DFT results

Compound; Space group; System; Functional; Calculated band gap Eg [eV]; experimental value
BiSbSeTe2; R3m; sheet, 3 layers; hybrid DFT (HSE06); 0.5; -
zinc metaphosphate; #15; -; PW91; 4.6; -
cubic niobium carbide; -; (001) surface plane, 13.4 Å slab; DFT-PBEsol; 0.0; bulk NbC (NaCl type, Fm-3m): band gap 0 eV (a metal, no gap)
ordered AlP0.5Sb0.5; #156; -; HSE06@PBE; 0.9; -
3R-MoSSe; #160; -; r²SCAN+rVV10; 0.9; MoSSe (P3m1): band gap 1.96 eV (film, 1 layer, 13 K, scanning tunnelling spectroscopy)
B3AlP2As2; #8; -; HSE06+D3(BJ); 0.7; -
SnSSe; #10; isolated sheet, thickness 1 layer; DFT (LDA); 0.7; SnSSe (alloy, P-3m1): band gap 1.59 eV (nanostructure, diffuse reflectance)
wurtzite AlN; P63mc; (10-10) surface, 8.1 Å film; HSE06@PBE; 3.8; bulk AlN (hexagonal, P63mc): band gap 6.0 eV
ZrTa; #65; (010) surface plane, 14.3 Å slab; DFT-PBE; 0.0; -
GaAl3B2N6; #8; -; DFT-PBE; 3.1; -
Ba2HfZrS6; #123; -; AM05; 0.5; -
Sn2Ge2Se3Te; Pm; -; DFT (LDA); 0.4; -
HgSe; P3221; -; DFT-PBE; 0.9; HgSe (F-43m): band gap 0.0 eV (zero-gap material)
anatase hafnium oxide; -; (100) surface plane, 4.0 Å slab; DFT-PBEsol; 4.3; bulk HfO2 (monoclinic, P21/c): band gap 5.7 eV
ZrTiSi2; Pmn21; (110) surface, 9.7 Å film; DFT (LDA); 0.0; -
ordered Cd0.5Hg0.5Te; #115; -; hybrid DFT (HSE06); 0.6; -